formula	space group	observed	theory	remark	result
zinc-blende SiC(111) with 66.7% H and 33.3% Cl coverage on the C face	-	-	GGA-PBEsol	counted from the hydrogen-terminated face	added surface stress 0.0489 N/m
trigonal Tl₂TiF₆	P3̄m1, trigonal	-	PBE0	-	calculated least direct gap 6.52 eV; density 6.12 g/cm³
diamond (C) doped with boron to 10^19.5 cm⁻³ at a growth temperature of 1700 °C	-	-	VASP (PBEsol with hybrid band edges)	-	log10 of the holes per cm³ 17.32; log10 of the solubility per cm³ 19.76; supersaturation -0.178 eV
trigonal CaZn₂As₂	P3̄m1, trigonal	volume = 21.03 Å³/atom (diffraction)	r2SCAN+rVV10	-	volume 21 Å³/atom